{"formula": "ordered Hg0.75Zn0.25S", "sg": "#38", "xc": "LDA", "enthalpy of formation [eV per atom]": -0.42}
{"formula": "In3Hg2Li3Se8", "sg": "#81", "xc": "r²SCAN", "directionally averaged hole effective mass (harmonic mean) [m₀]": 0.415}
{"formula": "Cd2Ag2ScLaSb4", "sg": "#156", "xc": "HSE", "computed electronic band gap [eV]": 0.40}
{"formula": "ordered Rb1.5Na0.5S", "sg": "#115", "xc": "GGA-PBEsol", "enthalpy of formation [eV per atom]": -0.98}
{"formula": "NiCoFe2", "sg": "#187", "xc": "MACE-MPA-0 (machine-learned potential)", "minimum optical phonon frequency ω_min at the Γ point (imaginary modes negative) [cm⁻¹]": 69.15}
{"formula": "NbHf4N4", "sg": "#87", "xc": "r2SCAN+SOC", "enthalpy of formation [eV per atom]": -1.65}
{"formula": "Sn3SeS3Te2", "sg": "#156", "xc": "vdW-DF3-opt2", "density of states N(E) averaged over approximately EF ± 0.2 eV [states/eV per atom]": 0.269}
{"formula": "Be3SeTe2", "sg": "#9", "xc": "GGA-PBEsol", "enthalpy of formation [eV per atom]": -0.48}
{"formula": "CoRh2Ta", "sg": "#40", "case": "at the lattice parameters of WRh2Co", "xc": "AM05", "density of states N(E) averaged over approximately EF ± 0.2 eV [states/eV per atom]": 0.752}
{"formula": "Pt", "sg": "Fm-3m", "xc": "EAM (force field)", "cell volume per atom [Å3/atom]": 15.1, "experiment": "volume 15.08 Å³/atom (diffraction)"}
{"formula": "AgZrHf", "sg": "#71", "xc": "r²SCAN", "density of states N(E) averaged over approximately EF ± 0.4 eV [states/eV per atom]": 0.542, "E − E(P4/mmm ordering) [meV atom⁻¹]": 3.941}
{"formula": "BiBa4O6", "sg": "#167", "xc": "GGA-PBEsol", "remark": "without LO-TO splitting", "highest phonon wavenumber at q = 0 (without LO–TO splitting) [cm⁻¹]": 452}
{"formula": "Pt5Co2Ge3Si5", "sg": "#160", "xc": "GAM", "enthalpy of formation [eV per atom]": -0.02}
{"formula": "Nb2Mo2SeTe7", "sg": "P3m1", "xc": "rev-vdW-DF2", "density of states N(E) averaged over approximately EF ± 0.4 eV [states/eV per atom]": 0.501}
{"formula": "CaLa2PbO6", "sg": "R-3", "xc": "TASK", "strong-absorption onset (α = 10 μm⁻¹) [eV]": 4.289, "reflectivity R(λ = 589 nm) [%]": 10.99, "n at 589 nm": 1.992, "imaginary refractive index (589 nm)": 0.000, "n at 193 nm": 2.592, "imaginary refractive index (193 nm)": 0.318}
{"formula": "Mo3W4", "sg": "#139", "case": "+2% uniaxial deformation along [110], cell otherwise fixed", "xc": "GGA-PBEsol", "remark": "doubtful", "density of states N(E) averaged over approximately EF ± 0.2 eV [states/eV per atom]": 0.498}